Simulation summary

According to DFT-HSE06, the (010) surface plane of Ag2GeSSe2 [Cmc21, no. 36] (10.7 Å film) has a computed direct gap Eg,dir of 1.770 eV.
At the DFT-r2SCAN level, the (001) surface plane of ordered Si0.5Sn0.5 [P4322, no. 95] (5.9 Å film, hydrogen-capped) shows a computed direct gap Eg,dir of 2.089 eV.
According to DFT-HSE06, the (11-20) surface plane of Y2NiZnO6 [R-3, no. 148] (10.9 Å film) has a computed direct gap Eg,dir of 2.163 eV.
At the HSEsol level, the (110) surface plane of In2GaAs3 [C2221, no. 20] (11.3 Å film) shows a computed direct gap Eg,dir of 1.457 eV.
According to HSE06+D3, a nanosheet of TlCl2Br [Cm, no. 8] (2 layers) has a computed direct gap Eg,dir of 2.991 eV.
At the DFT-HSE06 level, the (110) surface plane of chalcopyrite BeGeAs2 (3.8 Å film) shows a computed direct gap Eg,dir of 1.968 eV.
At the mTASK level, a (100) slab of RbIn4I5 (about 11 Å thick ({310} on the underlying cubic axes), with Li for the outermost In) shows a computed direct gap Eg,dir of 3.571 eV.
According to DFT-HSE06, the (11-20) surface of CdHg2Zn2S5 [R3m] (8.0 Å film) has a computed direct gap Eg,dir of 2.302 eV.
According to DFT-HSE06, a (110) slab of SrTcO3 (about 10 Å thick (on the ordered crystal's own axes)) has a computed direct gap Eg,dir of 1.857 eV.
At the DFT-r2SCAN level, the (010) surface plane of BeZnS2 [Pmn21, no. 31] (14.5 Å film) shows a computed direct gap Eg,dir of 3.446 eV.
According to DFT-HSE06, the (110) surface plane of ordered Hg0.5Zn0.5O [I-42d, no. 122] (8.8 Å film) has a computed direct gap Eg,dir of 2.650 eV.
According to HISS, the (11-20) surface plane of potassium hydrosulfide (KHS) [R3m, no. 160] (4.9 Å film) has a computed direct gap Eg,dir of 4.650 eV.
At the HISS+SOC level, In2Ga3P4As [Cm] shows a computed direct gap Eg,dir of 2.013 eV.
At the DFT-HSE06 level, the (010) surface plane of Al3BNP3 [Cm, no. 8] (8.7 Å film) shows a computed direct gap Eg,dir of 1.521 eV.
At the HISS level, Ag2HgGeSSe3 [Cm] shows a computed direct gap Eg,dir of 1.071 eV.
At the HISS level, the (10-10) surface plane of AcOH [R-3m, no. 166] (3.6 Å film) shows a computed direct gap Eg,dir of 4.343 eV.
At the HISS level, the (100) surface plane of ordered InP0.4As0.6 [C2, no. 5] (19.0 Å film) shows a computed direct gap Eg,dir of 1.606 eV. As measured, InP0.4As0.6 (alloy, F-43m) has a band gap of 0.79 eV (film, 77 K, photoluminescence).
According to r²SCAN+SOC, K2Li2ThS4 [C2/m, no. 12] has a computed direct gap Eg,dir of 3.088 eV.
At the DFT-HSE06 level, the (11-20) surface plane of ordered Cd0.4Zn0.6S0.4Se0.6 [R3m, no. 160] (8.0 Å film) shows a computed direct gap Eg,dir of 2.705 eV.
At the DFT (LDA) level, the (100) surface of CdAs2 [P21/c] (9.6 Å film) shows a computed direct gap Eg,dir of 0.518 eV.
At the HSE12s level, the (100) surface of Y2Sc2AlN5 [C2/m] (18.8 Å film) shows a computed direct gap Eg,dir of 0.504 eV.
At the HSE12 level, the (11-20) surface plane of AlB3N4 [R3m, no. 160] (6.7 Å film) shows a computed direct gap Eg,dir of 3.904 eV.
According to HISS, the (11-20) surface plane of ordered Mg0.5Cd0.5S [R3m, no. 160] (4.1 Å film) has a computed direct gap Eg,dir of 4.147 eV.
At the DFT-PBEsol level, the (010) surface plane of RbAu2PSe4 [I222, no. 23] (12.0 Å film) shows a computed direct gap Eg,dir of 1.230 eV.